Computed values

| Formula | Space group | Case | Method | Result | measured |
|---|---|---|---|---|---|
| Zn8Ta7O24(NSO3) | Pm | - | r²SCANh | density ρ 6.52 g cm⁻³; E_hull (compound itself excluded from the hull) 129 meV/atom | - |
| Li-Pt compound LiPt | P-6m2, No. 187 | - | r²SCAN+D4 | atomic volume 13.5 Å³/atom | volume = 13.62 Å³/atom (diffraction) |
| quaternary Heusler TiFeCoAl | - | - | HSE06 hybrid DFT | calculated smallest direct band-gap energy Eg,dir 1.45 eV | - |
| Cu4Sc3Te6 (copper scandium telluride) | C2/m, No. 12 | - | r²SCAN+rVV10 | calculated electronic band gap 0.00 eV | - |
| Ta-Pt compound TaPt2 | Pnma, No. 62 | (1 0 0)-oriented surface | r2SCAN meta-GGA | surface energy per unit area 2.17 J m⁻² | - |
| Sn3S4 (tin sulfide) | P2_1/c, No. 14 | - | HSE06+D3 | calculated electronic band gap 1.29 eV | - |
| Ba2CaCu2Si2 (barium calcium copper silicide) | R-3m, No. 166 | - | r²SCAN+rVV10 | barrier height for layer gliding 0.09 meV/Å²; interlayer sliding barrier (at the harder gap if there are two) 0.09 meV/Å² | - |
| Cs-La-Au-Bi compound CsLaAu2Bi2 | P6_3/mmc, No. 194 | - | r2SCAN meta-GGA | total magnetic moment per atom 0.00 μB/atom | - |
| Sr-Co-Ga compound SrCoGa6 | P4/mmm, No. 123 | (0 0 1)-oriented surface, spin-restricted | r2SCAN meta-GGA | vacuum work function 2.84 eV | - |
| SrBeF4 | P21/c | - | r2SCAN meta-GGA | ΔHf -3.93 eV atom⁻¹ | - |
| Co3Ga2Ge2 | R-3m | - | r2SCAN meta-GGA | total magnetic moment per atom 0.00 μB/atom | - |
| Ti15Sn4WO40 (titanium tin tungsten oxide) | P1, No. 1 | - | r2SCAN meta-GGA | effective electron mass mn* in the direction of lowest mass 1.15 m_0; effective electron mass mn* in the direction of largest mass 8.38 m_0; splitting between the lowest and next conduction bands at the conduction band minimum 0.18 eV; minimum energy separation to the next conduction band for states near the CBM 0.06 eV; energy separation between the CBM and the opposite-spin conduction band edge 0.00 eV; minimum eigenvalue of the hole effective-mass tensor 12.97 m_0 | - |
| Pd-Al compound PdAl2 | Fm-3m, No. 225 | - | r2SCAN meta-GGA | ΔHf -0.63 eV atom⁻¹ | - |
| Cs5Ge3 (cesium germanide) | C2, No. 5 | - | r2SCAN meta-GGA | calculated electronic band gap 0.00 eV | - |
| CsCrGeSeS3 | R-3, No. 148 | elements: metals | r2SCAN meta-GGA | E_form of the lowest-energy stoichiometric antisite pair 2.38 eV | - |
| LiAg3Ta4O12 | Pm | - | r2SCAN meta-GGA | bulk modulus B0 159 GPa | - |
| Zr2GeO6 | C2/c, No. 15 | - | HSE06 hybrid DFT | calculated electronic band gap 5.72 eV | - |
| EuB2O4 | P2_1/c, No. 14 | - | r2SCAN meta-GGA | site magnetic moment (max.) 6.77 Bohr magnetons; saturation magnetic polarisation Js 1.16 T; energy gain of the FM state over the most stable alternative spin configuration 1 meV per magnetic atom | - |
| AlBPN | R3m | - | r²SCAN+rVV10 | total magnetic moment per atom 0.00 μB/atom | - |
| Zr-Ir-Au compound Zr5Ir3Au7 | Cmcm, No. 63 | - | r2SCAN meta-GGA | density ρ 14.67 g cm⁻³; E_hull (compound itself excluded from the hull) 8 meV/atom; E_coh per atom 5.63 eV atom⁻¹; electronic density of states at the Fermi level N(EF) 0.31 per eV per atom | - |
| NaLiCa2Mn2V4(PO4)6 | P1, No. 1 | - | r²SCAN+U | energy gain of the FM state over the most stable alternative spin configuration -37 meV per magnetic atom | - |
| CaIr2Si2 (calcium iridium silicide) | P4/nmm, No. 129 | (1 0 1)-oriented surface | r2SCAN meta-GGA | vacuum work function 3.46 eV | - |
| Ti-Mn-Fe compound Ti2MnFe | Fm-3m, No. 225 | (2 1 0)-oriented surface | r2SCAN meta-GGA | vacuum work function 3.85 eV | - |
| CaY4Bi4Te | I4/mmm | interstitial H | r2SCAN meta-GGA | H-induced change in net cell magnetic moment (one atom added) 0.00 Bohr magnetons | - |